First-principles data

L12 PdNi3 | r²SCAN | maximum local magnetic moment: 0.88 Bohr magnetons | saturation magnetization: 0.67 T | Fermi-level spin polarization magnitude: 78 % | E(lowest non-FM order) − E(FM): 89 meV per magnetic atom; vs measured: Ni0.75Pd0.25 (alloy, Fm-3m): saturation moment per atom 0.59 μB
Ni3GeS5 (P2_1/c) | r²SCAN+rVV10 | net magnetic moment μ: 0.00 μ_B/atom